DFT results

r²SCAN predicts that Ta4Ag(0 0 1) (C2/m) has a surface energy σ of 0.85 J m⁻².
HSE06 predicts that Ba4P2S (Cc) has a calculated direct band gap of 1.84 eV.
r²SCAN gives Ni3Cu (I4/mmm) a rigidity modulus of 88 GPa and a Young's modulus E of 232 GPa.
r²SCAN gives Ca3V2H4Si2O8 (I41/acd) (remark: the magnetic order is undecided) a largest site-resolved magnetic moment of 1.37 μB, a saturation magnetisation μ_0M_s of 0.00 T and an energy advantage of parallel spin alignment over the best alternative arrangement of 0.0 meV per magnetic atom.
r²SCAN gives the H interstitial in half-Heusler LiMgSb a binding energy (BE) of one additional H atom of -1.67 eV, a change in cell volume induced by one extra hydrogen atom of 3.3 Å³ and a Δμ_tot of the cell upon incorporation of a single H atom of 0.96 μB.
r²SCAN gives Sc6WO12 (R-3) an average volume per atom of 11.3 Å^3/atom. In experiments on it, the volume is 11.66 Å³/atom (diffraction).
PBEsol gives Hf3TaWSi3N(11-22) (P-31m) a surface energy σ of 2.44 J m⁻².
the study of doping limits (r2SCAN+rVV10, against HSE06's band edges) gives wurtzite AlSb an EF − EV at the p-type doping limit of -0.72 eV and an n-type doping limit below the CBM of -0.02 eV.
HSEsol gives double perovskite Ca3WO6 an average volume per atom of 12.5 Å^3/atom. Measurements on Ca3WO6 (P21/c) find a volume of 12.91 Å³/atom (diffraction).
r²SCAN gives MgGa2SnN4 (I-4) a magnetic moment per atom of 0.00 Bohr magnetons per atom.
r²SCAN gives Y4Ni11In20 (C2/m) a bulk modulus B of 97 GPa.
r2SCAN+rVV10 gives PtSeO3 (C2/m) an enthalpy of formation of -0.56 eV per atom.
r²SCAN predicts that KCuThSeS2(0 1 0) (Cmcm) has an ionization energy of 3.18 eV.
r²SCAN gives Ca3TeO6 (Ia-3) an enthalpy of formation of -2.52 eV per atom.
r²SCAN gives CsHfAsS (P21/m) a volumetric mass density of 6.38 g/cm3, an energy relative to competing phases of 72 meV per atom and a cohesive energy of 4.52 eV per atom.
r2SCAN, Reuss's bound at 300 K predicts that InSi18As6 (P-31m) has a bulk modulus in the Reuss approximation at T = 300 K from the r2SCAN meta-GGA of 23.5 GPa.
r²SCAN predicts that the (151) surface of NaMoO3 (Cmcm) has a WF of 3.81 eV.
a fit to the RPA's screening (on r2SCAN's bands) gives LaWB4 (Pbam) a range-separation parameter of the model dielectric function of 1.46 Å⁻¹.
r²SCAN predicts that Ti7B4O3 (Immm) has a rigidity modulus of 149 GPa and a Young's modulus E of 366 GPa.
r²SCAN predicts that sulvanite (Cu3VS4) (elements: metals) has a lowest energy change on exchanging the positions of two dissimilar atoms of 2.85 eV.
r²SCAN gives TiV4HgCd2 (P4/nmm) a magnetic moment per atom of 0.00 Bohr magnetons per atom.
r²SCAN predicts that Zr2Fe2GeSi (P-6) has an energy lowering from the most stable collinear to a non-collinear spin structure of 0.0 meV per magnetic atom, a noncollinear stabilization energy with the crystal structure held fixed of 0.0 meV per magnetic atom, an energy gain of noncoplanar order over the lowest coplanar or collinear state of 0.0 meV per magnetic atom, a stabilisation energy of the lowest-energy order found (collinear or non-collinear) with respect to the candidate's own magnetic order of 0.0 meV per magnetic atom, a net moment per magnetic atom from an unconstrained noncollinear calculation of 0.00 μB and a magnetisation μ₀M with spins free to rotate of 0.00 T.
r2SCAN+rVV10 predicts that Rh4CuIn5 (P4/m) has a rigidity modulus of 49 GPa and a Young's modulus E of 133 GPa.
HSE06 gives KSr4P2I3 (R-3m) a calculated direct band gap of 2.56 eV.